Computed values

| Formula | Symmetry | Theory | Orientationally averaged effective hole mass (harmonic average) [m0] | measured |
|---|---|---|---|---|
| Cd₄ZnMgO₆ | Cm, monoclinic | AM05+U | 0.320 | - |
| 3R-WS2 | R3m | DFT (PBEsol) | 0.678 | WS2 (single layer, P63/mmc): hole mass = 0.4 m_e (monolayer, film, 110 K, ARPES) |